First-principles data

Within r2SCAN+D4, triclinic (POBr₃)(P₄O₈) (P1, No. 1) is found to have a mean atomic volume of 19.0 A^3/atom.

Within r²SCAN, cubic Th₂AlSn (Fm3̄m, No. 225) is found to have a mean atomic volume of 27.9 A^3/atom.

Ruddlesden-Popper K₃Ni₂F₇ was studied in r²SCAN, where its mean atomic volume equals 14.0 A^3/atom.

Within r2SCAN+rVV10, orthorhombic Tl₄AgInTe₄ (I222, No. 23) is found to have a mean atomic volume of 34.6 A^3/atom.

tetragonal YRu₂B₂C (I4/mmm, No. 139) (spin polarisation off) was studied in r²SCAN, where its mean atomic volume equals 12.3 A^3/atom.

rhombohedral LaPt₅Bi (R3̄m, No. 166) (spin polarisation off) was studied in r²SCAN, where its mean atomic volume equals 19.4 A^3/atom.

Within HSE, orthorhombic LuO(OH) (lutetium oxyhydroxide) (Pnma, No. 62) is found to have a mean atomic volume of 9.4 A^3/atom.

Within r²SCAN, cubic ScMg₃ (Fm3̄m, No. 225) is found to have a mean atomic volume of 22.4 A^3/atom.

Within r2SCAN+U, rhombohedral MnRuCl₆ (R3̄, No. 148) is found to have a mean atomic volume of 22.2 A^3/atom.

Within HSEsol, trigonal BaMg₅Sb₄ (P3̄m1, No. 164) is found to have a mean atomic volume of 28.5 A^3/atom.

Within PBE+D3, triclinic (C₃NSCl₃)₂(Cl₂) (P1̄, No. 2) is found to have a mean atomic volume of 21.6 A^3/atom.

monoclinic LiGe (P2/m, No. 10) was studied in r²SCAN, where its mean atomic volume equals 15.6 A^3/atom. Measurements on LiGe (I41/a) find a volume of 17.23 Å³/atom (293 K, diffraction).

Li7Pr2C (P2/m) was studied in r²SCAN, where its mean atomic volume equals 23.0 A^3/atom.

Within r²SCAN, monoclinic Be₂BPO₆ (P2₁, No. 4) is found to have a mean atomic volume of 8.4 A^3/atom.

tetragonal Li₂CaGeO₄ (lithium calcium germanate) (I4̄2m, No. 121) was studied in r²SCAN, where its mean atomic volume equals 10.8 A^3/atom. Experiment gives it a volume of 10.89 Å³/atom (diffraction).

trigonal MnFe₂Ir₃ (P3̄m1, No. 164) was studied in r²SCAN, where its mean atomic volume equals 13.6 A^3/atom.

cubic cesium antimonide (spin polarisation off) was studied in GGA-PBE, where its mean atomic volume equals 50.9 A^3/atom.

monoclinic SrGeOsO₅ (C2/c, No. 15) was studied in r²SCAN, where its mean atomic volume equals 13.0 A^3/atom.

Within r²SCAN, tetragonal VFe₂Ru (P4mm, No. 99) is found to have a mean atomic volume of 12.6 A^3/atom.

Within r²SCAN, hexagonal Fe₃NiSb₄ (P6₃/mmc, No. 194) is found to have a mean atomic volume of 18.0 A^3/atom.

orthorhombic FrNiO (Cmcm, No. 63) was studied in r²SCAN, where its mean atomic volume equals 26.2 A^3/atom.

Within r2SCAN+rVV10, orthorhombic CsFe₂F₆ (Imma, No. 74) is found to have a mean atomic volume of 15.7 A^3/atom. When CsFe2F6 (Pnma) is measured, the volume is 15.69 Å³/atom (298 K, diffraction).

Within GGA-PBE, orthorhombic NbRh (Pmma, No. 51) is found to have a mean atomic volume of 15.9 A^3/atom. In experiments on it, the volume is 15.25 Å³/atom (diffraction).

triclinic LiBeH₃ (P1̄, No. 2) was studied in r²SCAN, where its mean atomic volume equals 9.4 A^3/atom. As measured, LiBeH3 (Pnma) has a volume of 6.30 Å³/atom (diffraction).